How well do first-principles methods describe Y5Fe2Te2 (Cmcm)?

### Volume
| source | value | notes |
|---|---|---|
| measured | 25.20 Å³/atom | diffraction |
| r²SCAN+rVV10 | 25.35 Å³/atom | calculated |
| r2SCAN meta-GGA | 25.72 Å³/atom | calculated |